When Fe<sub>2</sub>PrSi<sub>2</sub> (I4/mmm) is calculated with PET-OMat-S (machine-learned potential), the volume is 16 Å³/atom. Experimentally, it has a volume of 16.21 Å³/atom (diffraction).